PET-OMat-S (machine-learned potential) predicts that MgSe2 [R-3m] (+3.6% biaxial strain in the (0001) plane, other dimensions held) has an energy relative to the unstrained cell of 17.85 meV/atom and a mean in-plane stress, positive in tension of 2.892 GPa.
GFN1-xTB (tight binding) gives SnGe5SiC [Pm, No. 6] a shear modulus (Hill average) of 30.19 GPa, a Young's modulus (Hill average) of 80.43 GPa, a highest zone-centre vibration of the computed cell of 622.8 cm⁻¹, a Poisson's ratio (Hill average) of 0.332, a Vickers hardness (empirical estimate) of 4.559 GPa and a longitudinal speed of sound in a polycrystal of 4.868 km/s.
SevenNet-l3i5 (machine-learned potential) gives ordered YSb0.2P0.8 [Immm, No. 71] (remark: without LO-TO splitting) a highest zone-center phonon frequency of 264 cm-1.
r2SCAN gives CaAuAlSi2 [I-4m2, No. 119] a formation energy of -0.42 eV/atom.
r2SCAN gives Rb2NaP [P6_3/mmc, No. 194] (under biaxial strain of -0.75% in the (0001) plane) an energy relative to the unstrained cell of 0.438 meV/atom and a mean in-plane stress, positive in tension of -0.278 GPa.
r2SCAN gives ScAu5 [P4/mmm, No. 123] a calculated band gap of 0.00 eV.
PBEsol predicts that ordered Pb2CdSe2.5Te0.5 [P-3m1, No. 164] (under biaxial strain of +0.75% in the (0001) plane) has a lowest optical phonon at the zone centre (negative if imaginary) of 28.12 cm⁻¹.
r2SCAN predicts that half-Heusler TiRhSb has a formation energy of -0.95 eV/atom.
r2SCAN0 predicts that half-Heusler ScPdBi [F-43m] has a calculated smallest direct gap of 1.323 eV.
r2SCAN predicts that PdMn7 [Fm-3m, No. 225] (under biaxial strain of -2% in the (001) plane) (remark: doubtful) has an energy relative to the unstrained cell of -1.222 meV/atom and a mean in-plane stress, positive in tension of 0.078 GPa.
HSE06 gives CdAgPt2In2 [P-4m2, No. 115] a calculated band gap of 0.00 eV.
HSEsol gives HgBiSb [P3m1, No. 156] a volume of 29.5 Å³/atom.
PBEsol+SOC predicts that MgYCo4 [F-43m, No. 216] has a net magnetic moment of 0.78 μB/atom.
PET-OMAD-S (machine-learned potential) predicts that SrPtCu [P-6m2, No. 187] (remark: without LO-TO splitting) has a highest zone-center phonon frequency of 223 cm-1.
PET-OMat-S (machine-learned potential) gives titanium(IV) sulfide [I4/m, No. 87] a mean lattice thermal conductivity at 300 K of 2.985 W/(m K), a lattice thermal conductivity across the c axis at 300 K of 1.873 W/(m K), a lattice thermal conductivity along the c axis at 300 K of 5.210 W/(m K) and a mean lattice thermal conductivity at 300 K with a single isotope of each element of 2.992 W/(m K). Experimentally, TiS2 (CdI2 type, P-3m1) has a thermal conductivity of 4 W/(m K) (polycrystal, 298 K, approximate value). Experimentally, TiS2 (P-3m1) has a thermal conductivity of 6.35 W/(m K) (single crystal, in the basal plane, 300 K, less the electrons' part) and a thermal conductivity of 4.2 W/(m K) (single crystal, along c).
SevenNet-l3i5 (machine-learned potential) gives Ba2TiMnSe6 [P-3m1, No. 164] (under biaxial strain of +1.5% in the (0001) plane) (remark: not the ground state; without LO-TO splitting) a highest zone-center phonon frequency of 262 cm-1.